{"formula": "La4BiSb", "sg": "Fmm2, no. 42", "xc": "GGA-PBEsol", "DOS within ~0.4 eV of EF [states/eV per atom]": 1.177}
{"formula": "WO2", "sg": "Cmc2_1, no. 36", "case": "on the lattice of HfO2", "xc": "GGA-PBEsol", "DOS within ~0.4 eV of EF [states/eV per atom]": 1.337}
{"formula": "GeSi2Sb4", "sg": "P21/m", "xc": "GGA-PBEsol", "volumetric mass density [g/cc]": 4.646, "nearest-neighbor distance averaged over all atoms [Å]": 2.640, "a-axis lattice constant [Å]": 10.85, "unit-cell parameter b [Å]": 4.033, "c-axis lattice parameter [Å]": 10.89, "conventional unit cell angle β [degrees]": 112.6}
{"formula": "HfTiSi4", "sg": "Amm2", "xc": "PET-OMAD-S (machine-learned potential)", "cell volume per atom [A^3/atom]": 14.9}
{"formula": "monoclinic HfO2", "xc": "PET-OMAD-S (machine-learned potential)", "bulk modulus B [GPa]": 195, "experiment": "bulk modulus 195 GPa (X-ray diffraction under pressure)"}
{"formula": "LuRe6Sn6", "sg": "P6/mmm", "case": "-2.4% biaxial strain in the (0001) plane", "xc": "GGA-PBEsol", "DOS within ~0.4 eV of EF [states/eV per atom]": 0.679, "mean in-plane stress (negative in compression) [GPa]": -10.05}
{"formula": "Pb3CdSn2Te6", "sg": "Amm2, no. 38", "case": "-3% biaxial strain in the (100) plane", "xc": "GGA-PBE", "a-axis lattice constant [Å]": 6.482, "unit-cell parameter b [Å]": 6.263, "c-axis lattice parameter [Å]": 18.69, "volumetric mass density [g/cc]": 7.604, "nearest-neighbor distance averaged over all atoms [Å]": 3.064, "minimum first-shell coordination distance d_min of Te [Å]": 2.975}
{"formula": "ordered WGe0.2Si1.8", "sg": "Imm2, no. 44", "xc": "GGA-PBEsol", "a-axis lattice constant [Å]": 3.216, "unit-cell parameter b [Å]": 16.10, "c-axis lattice parameter [Å]": 7.861, "volumetric mass density [g/cc]": 10.16, "nearest-neighbor distance averaged over all atoms [Å]": 2.594, "minimum first-shell coordination distance d_min of W [Å]": 2.590}
{"formula": "LaCo3B4O12", "sg": "R32, no. 155", "case": "+1% biaxial strain in the (0001) plane", "xc": "LAK", "remark": "doubtful", "mh* (harmonic average over directions) [m_e]": 2.541}
{"formula": "Pd4In", "sg": "P-6m2, no. 187", "xc": "PET-OMat-S (machine-learned potential)", "shear modulus (VRH average) [GPa]": 29.75, "Young's modulus E in the Hill approximation [GPa]": 82.80, "elastic stiffness constant C11 [GPa]": 144.4, "elastic stiffness constant C12 [GPa]": 106.6, "elastic stiffness constant C13 [GPa]": 110.7, "elastic stiffness constant C33 [GPa]": 229.1}
{"formula": "LaYAl2O6", "sg": "R32, no. 155", "xc": "r²SCAN", "formation energy per atom [eV/atom]": -3.66}
{"formula": "MnCo", "sg": "Pm-3m, no. 221", "case": "+1.5% biaxial strain in the (111) plane", "xc": "GGA-PBEsol", "DOS within ~0.2 eV of EF [states/eV per atom]": 0.915, "mean Fermi velocity ⟨vF⟩ [10⁵ m/s]": 2.945, "spin polarization near the Fermi level [%]": 81.16, "largest single-site spin moment (m_max) [Bohr magnetons]": 2.767, "strain energy [meV/atom]": 6.700, "mean in-plane stress (negative in compression) [GPa]": 6.541}
{"formula": "ordered IrPdGe0.5Si1.5", "sg": "Pm, no. 6", "xc": "DFT-LDA", "DOS within ~0.2 eV of EF [states/eV per atom]": 0.240}
{"formula": "Pt4Pd", "sg": "C2/m, no. 12", "case": "+1% biaxial strain in the (001) plane", "xc": "GGA-PBEsol", "DOS within ~0.2 eV of EF [states/eV per atom]": 1.816, "strain energy [meV/atom]": 2.527, "mean in-plane stress (negative in compression) [GPa]": 2.708}
{"formula": "ordered Cs1.5Rb1.5OBr", "sg": "Fmmm, no. 69", "xc": "GGA-PBE", "calculated minimum direct band gap [eV]": 0.265}
{"formula": "ScPb2NbO6", "sg": "Pmm2", "case": "-3% biaxial strain in the (010) plane", "xc": "MACE-MPA-0 (machine-learned potential)", "cell volume per atom [A^3/atom]": 13.9}
{"formula": "GeSi3O8", "sg": "P312", "xc": "GGA-PBE", "formation energy per atom [eV/atom]": -2.50}
{"formula": "ordered In0.5Ga0.5P0.5Sb0.5", "sg": "Pmm2, no. 25", "case": "+1.6% biaxial strain in the (010) plane", "xc": "RPBE+SOC", "calculated VBM–CBM gap [eV]": 0.00}
{"formula": "LiPt4Au2Cd", "sg": "Pmmm, no. 47", "case": "-1.2% biaxial strain in the (001) plane", "xc": "DFT-LDA", "DOS within ~0.2 eV of EF [states/eV per atom]": 0.500, "strain energy [meV/atom]": 3.567, "mean in-plane stress (negative in compression) [GPa]": -2.798}
{"formula": "TiTa", "sg": "P4/mmm, no. 123", "xc": "GGA-PBEsol", "DOS within ~0.2 eV of EF [states/eV per atom]": 1.515}
{"formula": "B2 RuAl", "xc": "AM05", "DOS within ~0.2 eV of EF [states/eV per atom]": 0.790, "mean Fermi velocity ⟨vF⟩ [10⁵ m/s]": 5.592}
{"formula": "AlB2N3", "sg": "C2/m, no. 12", "xc": "DFT-LDA", "remark": "doubtful: it includes the strain energy of another functional's geometry", "formation energy per atom [eV/atom]": -1.18}
{"formula": "WTeO6", "sg": "P4mm, no. 99", "xc": "PBE+U", "cell volume per atom [A^3/atom]": 14.7}
{"formula": "Ba2BiTaO6", "sg": "P4/mmm, no. 123", "case": "at 4 GPa", "xc": "GGA-PBE", "DOS within ~0.2 eV of EF [states/eV per atom]": 0.102}
{"formula": "ordered Mg0.5Cd0.5SnO3", "sg": "R3, no. 146", "case": "-0.75% biaxial strain in the (11-20) plane", "xc": "SevenNet-l3i5+D3(BJ) (machine-learned potential)", "cell volume per atom [A^3/atom]": 12.2}
{"formula": "Mg4HfSiO8", "sg": "C2/m, no. 12", "case": "at 8 GPa", "xc": "GGA-PBE", "cell volume per atom [A^3/atom]": 10.4}
{"formula": "ZrNiSi2", "sg": "Pmc2_1, no. 26", "xc": "MACE-MPA-0 (machine-learned potential)", "shear modulus (VRH average) [GPa]": 63.32, "Young's modulus E in the Hill approximation [GPa]": 164.5, "isotropic Poisson ratio (VRH)": 0.299, "longitudinal wave velocity of the polycrystalline aggregate [km/s]": 6.216, "polycrystalline transverse sound velocity [km/s]": 3.328, "Debye temperature from elastic constants [K]": 449.1}
{"formula": "Y2TlP3", "sg": "P-6m2, no. 187", "xc": "PET-OMAD-S (machine-learned potential)", "elastic stiffness constant C11 [GPa]": 116.1, "elastic stiffness constant C12 [GPa]": 51.00, "elastic stiffness constant C13 [GPa]": 41.35, "elastic stiffness constant C33 [GPa]": 156.8, "elastic stiffness constant C44 [GPa]": -53.90}
{"formula": "TaVCN", "sg": "Pmm2", "case": "at 4 GPa", "xc": "revPBE", "cell volume per atom [A^3/atom]": 10.2}
{"formula": "rocksalt EuO", "case": "-0.5% uniaxial strain along [111]", "xc": "DFT-LDA", "mean Fermi velocity ⟨vF⟩ [10⁵ m/s]": 1.390, "largest single-site spin moment (m_max) [Bohr magnetons]": 6.664, "experiment": "unstrained EuO (rock salt, Fm-3m): ordered moment 6.9 μB (for Eu)"}
{"formula": "ordered Mg0.25Cd0.25Zn0.5O", "sg": "P4mm, no. 99", "xc": "GGA-PBEsol", "cell volume per atom [A^3/atom]": 13.4}
{"formula": "V2AlO4", "sg": "I4_1/amd, no. 141", "case": "-0.5% biaxial strain in the (001) plane", "xc": "GGA-PBE", "cell volume per atom [A^3/atom]": 10.1, "experiment": "unstrained V2AlO4 (Fd-3m): volume 9.82 Å³/atom (diffraction)"}